At the r2SCAN+rVV10 level, FePS3 (space group C2/m) shows a dE_g/dP of -18.2 meV/GPa, a computed bandgap volume deformation potential αV of 0.53 eV, a computed volume deformation potential of the minimum direct band gap of 0.47 eV, a volume scaling exponent of the magnetic moment of 0.05 and a bulk modulus B of 29.2 GPa. When FePS3 (C2/m) is measured, the bulk modulus is 61.1 GPa (low-pressure layered honeycomb phase, monoclinic, synchrotron powder XRD). At the r²SCAN level, InPtRhLa (space group P-6m2) shows a g(EF) of 0.50 per eV per atom. According to r2SCAN shifted to the HSE06 gap, RuPbTeO6 (space group P312) has an ordinary refractive index at 589 nm of 2.89 and a RI at 589 nm (along c) of 2.33. At the r2SCAN+U level, AlNi2O4 (space group Imma) shows a dNN(Al–O) of 1.89 Å and a dNN(Ni–O) of 1.91 Å.